Calculations on rhombohedral HfZr$_4$O$_{10}$ (R$\bar{3}$m) (at 20 gigapascals) with HSEsol yield a theoretical bandgap of 5.2 eV.
Calculations on Cr2WTa3C6 (P3) with SevenNet-0 (machine-learned potential) yield a lowest zone-center optical phonon frequency (negative if imaginary) of 50.01 cm^-1.
With DFT (PBEsol), we obtain for orthorhombic Zn$_3$PSb (Pmm2) a cell parameter a of 3.952 Å, a lattice parameter b of 4.170 Å, a unit-cell parameter c of 6.249 Å, a crystallographic density D$_x$ of 5.625 g/cc and an average nearest-neighbor distance of 2.492 Å.
Calculations on trigonal HgAl$_2$CSi (P3m1) (at 3 gigapascals) with DFT (PBEsol) (remark: doubtful) yield a density of electronic states g(E) within roughly 0.2 eV on either side of the Fermi level of 0.352 states/eV per atom.
With DFT (PBEsol), we obtain for rhombohedral Mn$_2$TeSe (R$\bar{3}$m) (strained +1.5% in shear between [11$\bar{2}$0] and [0001]) a net magnetic moment μ of 0.0 μB per atom.
Calculations on CdZnSn2Sb4 (I-4) (-3% uniaxial strain along [100]) with MACE-MPA-0 (machine-learned potential) yield an energy difference ΔE with respect to the unstrained lattice of 1.927 meV per atom and a uniaxial tensile stress (negative in compression) of -0.573 GPa.
With DFT (PBE), we obtain for γ-pentatantalum trisilicide a cell parameter a of 7.525 Å, a unit-cell parameter c of 5.275 Å, a crystallographic density D$_x$ of 12.70 g/cc and an average nearest-neighbor distance of 2.611 Å. Experiment gives Ta5Si3 (P63/mcm) a = 7.474 Å and a density of 13060 kg/m³ (hexagonal).
Calculations on tetragonal LiAgCl$_2$ (P4/mmm) with optB88-vdW yield an electron effective mass of 0.34 m_e.
Calculations on VFeSb (F-43m) (on the lattice of NbFeSb) with DFT (PBE) (remark: without LO-TO splitting) yield a maximum zone-center phonon frequency (no LO-TO splitting) of 231 cm^-1.
Calculations on cubic palladium monosilicide (P2$_1$3) (fixed CoSi cell) with DFT (PBEsol) yield a density of electronic states g(E) within roughly 0.2 eV on either side of the Fermi level of 0.307 states/eV per atom.
Calculations on rhombohedral NaBiO$_2$ (R$\bar{3}$m) with DFT-LDA yield a lowest zone-center optical phonon frequency (negative if imaginary) of 109.8 cm^-1.
Calculations on Ti2Pt2GeSi (R3m) with rSCAN yield a theoretical minimum direct band gap of 1.409 eV.